First-principles data

cuprite (Cu2O)
functional: DFT (LDA)
lowest optical phonon at the zone centre (negative if imaginary): 58.32 cm⁻¹

monoclinic Hf4S5Se3 [Cm]
functional: PET-OMAD-S+D3(BJ) (machine-learned potential)
formation energy: -1.56 eV per atom

rhombohedral C4Ta3W [R-3m], uniaxial strain ε = +2% along [0001]
functional: DFT-PBEsol
lattice constant a: 3.108 Å
lattice constant c: 31.19 Å
density: 14.79 g/cm³
mean distance to the nearest neighbour: 2.208 Å
shortest distance from Ta to its first shell of neighbours: 2.216 Å
longest distance from Ta to its first shell of neighbours: 2.229 Å

orthorhombic Si5VW3 [Imm2]
functional: DFT-PBE
density of states within about 0.2 eV of the Fermi level: 0.479 states/eV per atom
spin polarisation near the Fermi level: 44.81 %
largest spin moment on one atom: 0.834 μB

hexagonal B2NP [P-6m2]
functional: vdW-DF2
lowest optical phonon at the zone centre (negative if imaginary): -237.1 cm⁻¹

orthorhombic Mo3ReS8 [Pmm2], uniaxial strain ε = +1% along [001]
functional: PBE+D3(BJ)
lattice constant a: 3.128 Å
lattice constant b: 12.03 Å
lattice constant c: 5.507 Å
density: 5.854 g/cm³
mean distance to the nearest neighbour: 2.393 Å
shortest distance from Mo to its first shell of neighbours: 2.397 Å

trigonal CoI2 [P-3m1], pressure: 2 GPa
functional: LDA (VWN)
density of states within about 0.2 eV of the Fermi level: 0.782 states/eV per atom
mean Fermi velocity: 2.731 10⁵ m/s
spin polarisation near the Fermi level: 83.98 %
largest spin moment on one atom: 0.863 μB

orthorhombic FeSe [Cmme]
functional: rev-vdW-DF2
lattice constant a: 5.086 Å
lattice constant b: 5.179 Å
lattice constant c: 5.569 Å
density: 6.104 g/cm³
mean distance to the nearest neighbour: 2.331 Å
shortest distance from Se to its first shell of neighbours: 2.331 Å
experiment: a = 5.309, b = 5.331, c = 5.487 Å (50 K, neutron powder diffraction, on the paper's own axes); FeSe (P4/nmm): density 6.7 g/cm³ (300 K)

Pb4SSe2Te [C2/m], +2% uniaxial strain along [010], other dimensions held
functional: LDA (VWN)
remark: doubtful: the gap is so narrow that the bands may be inverted
hole mass (harmonic mean over directions): 0.117 m_e

Sb2Se3 [Pnma], -1.5% uniaxial strain along [001]
functional: HSE06@PBE
computed smallest direct gap: 1.206 eV
experiment: unstrained Sb2Se3 (Pnma): smallest direct gap 1.22 eV

PtNi3Sn2Si2 [Pm]
functional: SevenNet-l3i5 (machine-learned potential)
lowest optical phonon at the zone centre (negative if imaginary): 81.11 cm⁻¹

hexagonal BCo4Y [P6/mmm]
functional: DFT-PBEsol
lattice constant a: 4.926 Å
lattice constant c: 6.754 Å
density: 7.849 g/cm³
mean distance to the nearest neighbour: 2.225 Å
experiment: a = 5.026 Å (CeCo4B type, 298 K)